Simulation summary

When B6P (R-3m) is measured, the band gap is 3.3 eV (boron carbide type, 300 K, indirect, E perpendicular to c, optical absorption). HSE06 hybrid DFT predicts that B6P (boron subphosphide) [R-3m] has a theoretical band gap of 3.2 eV.
When Zn2(BO3)(OH) (P21) is measured, the band gap is 5.33 eV (powder, 295 K, diffuse reflectance). DD-RSH-CAM gives Zn2(BO3)(OH) [P21] a theoretical band gap by DD-RSH-CAM of 7.60 eV.
r2SCAN meta-GGA gives FeB-type hafnium monosilicide a mean surface energy of the equilibrium shape of 1.811 J/m², a share of the equilibrium shape on its main form of face of 38 %, a flatness of the equilibrium shape of 1.04, an elongation of the equilibrium shape of 1.18, a sphericity of the equilibrium shape of 0.92 and a formation energy of a 5 nm particle of -0.608 eV per atom.
r2SCAN meta-GGA gives the (2 2 1) surface plane of MoIr3 [Pm-3m] a work function of 4.9 eV.
r2SCAN+rVV10 gives Ag8PtIn7Te8Se8 [P1] a formation energy of -0.3 eV/atom.
r2SCAN meta-GGA predicts that the (21-31) surface plane of BaPd3Zn2 [P6/mmm] has a work function of 3.3 eV.
r2SCAN+rVV10 predicts that Mg2CdTe3 [P3m1] has a shear modulus of 13 GPa and a Young's modulus of 36 GPa.
r2SCAN meta-GGA gives the (11-20) surface of Sr3GdRhO6 [R-3c] an ionization energy of 2.8 eV.